First-principles data

[r2SCAN] BaCaTi₂O₆ (Cm), at the lattice parameters of BaSrTi₂O₆: calculated min. direct gap = 2.950 eV
[rSCAN] rock-salt TiN: cell volume per atom = 9.5 Å³ per atom [experiment: volume = 9.49 Å³/atom (diffraction)]